PBEsol predicts that Mg12Ba (space group I4/mmm, tetragonal) has a total magnetic moment per atom of 0.00 μB per atom.

When the (100) surface of Cu (Fm-3m) is measured, the work function is 4.65 eV (fcc, (100) face, UPS). r2SCAN+rVV10 predicts that the (100) surface of Cu has an electron work function of 4.65 eV.

HSE06+D3 predicts that InBi3Se6 (space group R3m, rhombohedral) has a cell volume per atom of 26.4 Å^3/atom.

r2SCAN gives Ho2Rh3In (space group P-3m1) a mean formation energy of a set of vacancies of 1.07 eV.

Experimentally, KVO3 (Pbcm) has a density of 2.848 g/cm³ (orthorhombic, calculated from measured cell, X-ray density). r2SCAN predicts that KVO3 (space group Pbcm) has a mass per unit volume of 2.93 g/cm³, an energy above the lowest-energy combination of other phases of -19 meV/atom and a cohesive energy Ec of 5.35 eV per atom.

r2SCAN predicts that Hf24CrSi15 (space group Imm2) has an E_f of -0.77 eV per atom.

r2SCAN+U predicts that V3Ba2O9 (space group P2_1, monoclinic) has a shear modulus G of 31 GPa and an E of 77 GPa.

r2SCAN gives δ′-Ti2N a shear modulus G of 115 GPa and an E of 289 GPa.